r2SCAN run on LaNiRuP2 (lanthanum nickel ruthenium phosphide) (space group I-4m2, No. 119) finished: mean atomic volume = 17.1 Å³ per atom
r2SCAN+rVV10 run on CaBiO2I (space group Amm2, No. 38) finished: mean atomic volume = 22.4 Å³ per atom
r2SCAN run on CaNiSi (calcium nickel silicide) (space group Imm2, No. 44) finished: mean atomic volume = 17.2 Å³ per atom
r2SCAN run on MgSO4 (space group P21/c, No. 14) finished: mean atomic volume = 11.7 Å³ per atom; vs observed: MgSO4 (Pnma): volume 11.35 Å³/atom (293 K, diffraction)
r2SCAN run on Sr2YInTe4 (strontium yttrium indium telluride) (space group C2/m, No. 12) finished: mean atomic volume = 35.5 Å³ per atom
r2SCAN+D4 run on (PBr3)(P4O9) (space group R3m, No. 160) finished: mean atomic volume = 19.8 Å³ per atom
r2SCAN+rVV10 run on Mg5O4Te (space group P4/nmm, No. 129) finished: mean atomic volume = 13.5 Å³ per atom
PBE run on skutterudite PrRu4P12 finished: mean atomic volume = 15.7 Å³ per atom
r2SCAN run on Sr2ScO4 (space group I4/mmm) finished: mean atomic volume = 15.0 Å³ per atom
r2SCAN+rVV10 run on La3Au3As4 (lanthanum gold arsenide) (space group P-3m1, No. 164) finished: mean atomic volume = 26.1 Å³ per atom
r2SCAN run on ZrIn4 intermetallic (space group Cmmm, No. 65) finished: mean atomic volume = 23.3 Å³ per atom
r2SCAN+rVV10 run on RuBr2Cl6 (space group P-1, No. 2) finished: mean atomic volume = 27.5 Å³ per atom
r2SCAN run on Y2RhSi2 (space group C2/m) finished: mean atomic volume = 19.6 Å³ per atom
r2SCAN+rVV10 run on Cs2ThSe3 (cesium thorium selenide) (space group Cmcm, No. 63) finished: mean atomic volume = 42.2 Å³ per atom
r2SCAN run on CuFe3O6 (copper iron oxide) (space group Cm, No. 8) finished: mean atomic volume = 10.7 Å³ per atom
r2SCAN+U run on LiTiVO4 (lithium titanium vanadium oxide) (space group Imma, No. 74) finished: mean atomic volume = 10.5 Å³ per atom
r2SCAN+U run on MnPdCl6 (manganese palladium chloride) (space group R-3, No. 148) finished: mean atomic volume = 22.1 Å³ per atom
r2SCAN run on CsBiOF2 (space group C2/m, No. 12) finished: mean atomic volume = 20.9 Å³ per atom
r2SCAN+U run on FeRhO3 (space group P63/mmc) finished: mean atomic volume = 10.7 Å³ per atom
PBE run on TlAg3Te2 (thallium silver telluride) (space group Ama2, No. 40) finished: mean atomic volume = 27.9 Å³ per atom
HSEsol run on K2LiInAs2 (space group Ibam) finished: mean atomic volume = 26.4 Å³ per atom; vs observed: K2LiInAs2 (Cmce): volume 26.55 Å³/atom (diffraction)
r2SCAN run on CsSrCd4 intermetallic (space group Imm2, No. 44) finished: mean atomic volume = 32.6 Å³ per atom
r2SCAN run on KLuS2 (potassium lutetium sulfide) (space group P63/mmc, No. 194) finished: mean atomic volume = 25.0 Å³ per atom; vs observed: KLuS2 (R-3m): volume 24.61 Å³/atom (301 K, diffraction)
r2SCAN+U run on GdCr4O12 (space group R3) finished: mean atomic volume = 15.9 Å³ per atom
r2SCAN+rVV10 run on MoBr3 (space group Pmmn) finished: mean atomic volume = 28.4 Å³ per atom; vs observed: volume 28.70 Å³/atom (298 K, diffraction)
r2SCAN+rVV10 run on CsRuBr6 (cesium ruthenium bromide) (space group R-3m, No. 166) finished: mean atomic volume = 34.6 Å³ per atom
PBE run on CsCaBr2Cl (space group Imma, No. 74) finished: mean atomic volume = 36.2 Å³ per atom
r2SCAN run on wurtzite-kesterite Cu2ZnSiS4 finished: mean atomic volume = 17.9 Å³ per atom; vs observed: Cu2ZnSiS4 (Pmn21): volume 18.26 Å³/atom (296 K, diffraction)
r2SCAN run on GdAlO3 (space group I4/mcm) finished: mean atomic volume = 10.2 Å³ per atom; vs observed: GdAlO3 (Pnma): volume 10.38 Å³/atom (295 K, diffraction)
r2SCAN+U run on CoMoAs2O6 (space group I-42d) finished: mean atomic volume = 15.2 Å³ per atom
r2SCAN+U run on La2MnVO6 (space group P21/c) finished: mean atomic volume = 12.5 Å³ per atom
r2SCAN run on GdMg3 intermetallic (space group Fm-3m, No. 225) finished: mean atomic volume = 24.7 Å³ per atom; vs observed: volume 24.41 Å³/atom (diffraction)